Simulation summary

Zn₃MgO₄ in Pmmm, no. 47, on the lattice of MgCd3O4
functional: r²SCAN
computed min. direct gap: 0.942 eV
experiment: Zn3MgO4 (alloy, P63mc): band gap = 3.83 eV (film, optical absorption)

In₃NSb₂ in I-4m2, no. 119
functional: vdW-DF-cx
density of states within about 0.2 eV of the Fermi energy: 0.291 states/eV per atom

Sn₄PtIr in P4/mmm, no. 123, +1.6% biaxial strain in the (001) plane
functional: GGA-PBEsol
remark: doubtful
E_strain: 6.122 meV atom⁻¹

Al₄NbTa in F-43m, no. 216
functional: GGA-PBEsol
mean atomic volume: 15.5 Å³/atom

InBaAs in P3m1, no. 156
functional: HSE
computed band gap Eg: 0.86 eV

NiAs2 in Pnnm, on the lattice of NiP2
functional: HSE
density of states within about 0.2 eV of the Fermi energy: 0.205 states/eV per atom

Pd₅Ti₃ in P4/mmm, no. 123, +1.6% biaxial strain in the (110) plane
functional: BEEF-vdW
density of states within about 0.2 eV of the Fermi energy: 0.859 states/eV per atom
E_strain: 6.408 meV atom⁻¹
direction-averaged in-plane stress σip (positive for tension): 4.020 GPa

Ru₂Nb in I4/mmm, no. 139, on the lattice of MoRu2
functional: TASK
density of states within about 0.2 eV of the Fermi energy: 0.808 states/eV per atom
average Fermi velocity: 4.523 10⁵ m/s

Al₅Rh₄Ru in P4/mmm, no. 123
functional: GGA-PBEsol
mean atomic volume: 13.1 Å³/atom

Ga₄In₂NP₄As in P1, no. 1, +0.5% biaxial strain in the (100) plane
functional: r²SCAN+rVV10
E_strain: 0.503 meV atom⁻¹
direction-averaged in-plane stress σip (positive for tension): 0.789 GPa

HfRh2Co in P4/mmm
functional: PBEsol+SOC
magnetic moment: 0.49 μB/atom

AuAsS2 in Pm, on the lattice of AuPS2
functional: SevenNet-l3i5+D3(BJ) (machine-learned potential)
remark: doubtful: it relaxed to a cell whose proportions differ from the given one's by over 8%
lowest zone-center optical phonon frequency (negative if imaginary): 58.38 cm^-1

PtAg3 in Pm-3m, +1% uniaxial strain along [001]
functional: r²SCAN
mean atomic volume: 16.7 Å³/atom

AcCsOSe in R3m, no. 160
functional: AM05
CBM effective mass: 0.36 m_0

NiAs-type ScTe in P63/mmc, +1.5% uniaxial strain along [11-20]
functional: TM
density of states within about 0.2 eV of the Fermi energy: 0.777 states/eV per atom
uniaxial stress σ (positive in tension): 0.958 GPa

AgPt₄La in F-43m, no. 216
functional: WC
density of states within about 0.2 eV of the Fermi energy: 0.753 states/eV per atom

CuPt₂B in P-3m1, no. 164
functional: GGA-PBEsol
remark: without LO-TO splitting
highest phonon wavenumber at q = 0 (without LO–TO splitting): 511 cm^-1

W₃Ta in Immm, no. 71
functional: SevenNet-l3i5 (machine-learned potential)
remark: without LO-TO splitting
highest phonon wavenumber at q = 0 (without LO–TO splitting): 193 cm^-1

Fe₂AgIO₆ in R3, no. 146
functional: vdW-DF2
computed min. direct gap: 1.096 eV

Ba5Sb2OS in P4/mmm
functional: r²SCAN
heat of formation: -1.87 eV atom⁻¹

Be₃HgS₂Se₂ in Pmm2, no. 25, +0.8% biaxial strain in the (001) plane
functional: MACE-MPA-0 (machine-learned potential)
E_strain: 0.750 meV atom⁻¹
direction-averaged in-plane stress σip (positive for tension): 0.799 GPa

ZrAl₂O₅ in Cmcm, no. 63
functional: r²SCAN
lowest zone-center optical phonon frequency (negative if imaginary): -55.17 cm^-1
mean high-frequency relative permittivity: 3.441
n∞ (orientational average): 1.855

IrY in P6₃/mmc, no. 194
functional: PBEsol+U
average Fermi velocity: 3.582 10⁵ m/s

AlB2-type titanium diboride, -2.25% uniaxial strain along [11-20]
functional: optB86b-vdW
mean atomic volume: 8.4 Å³/atom
experiment: unstrained TiB2 (P6/mmm): volume = 8.59 Å³/atom (diffraction)

HgPbSeTe in P3m1, no. 156
functional: r²SCAN+rVV10
remark: doubtful: it includes the strain energy of another functional's geometry
heat of formation: -0.21 eV atom⁻¹

AlKSbH in R3m, no. 160, +2% biaxial strain in the (0001) plane
functional: HSE
computed min. direct gap: 2.409 eV

AuLa₂LiO₂Se₂ in P-4m2, no. 115
functional: GGA-PBEsol
mean atomic volume: 18.6 Å³/atom

H₅NBr₂ in Imm2, no. 44, at 4 GPa
functional: HSE06+D3
computed min. direct gap: 6.119 eV

Cs3Rb2CuSb2 in R-3m, +4.5% shear strain between [0001] and [11-20]
functional: r²SCAN
static relative permittivity: 12.8

Pd₃Ta in Pmmn, no. 59
functional: LDA
remark: doubtful: it includes the strain energy of another functional's geometry
heat of formation: -0.50 eV atom⁻¹
experiment: Pd3Ta (I4/mmm): formation enthalpy = -144.4 kJ/mol (direct synthesis calorimetry at 1473 K)

BiSbSe₃ in Pmn2₁, no. 31
functional: r²SCAN+rVV10
mean atomic volume: 28.2 Å³/atom

Ce₂N₂Se in P-3m1, no. 164, -2% biaxial strain in the (0001) plane
functional: DD-r²SCANH
computed band gap Eg: 1.68 eV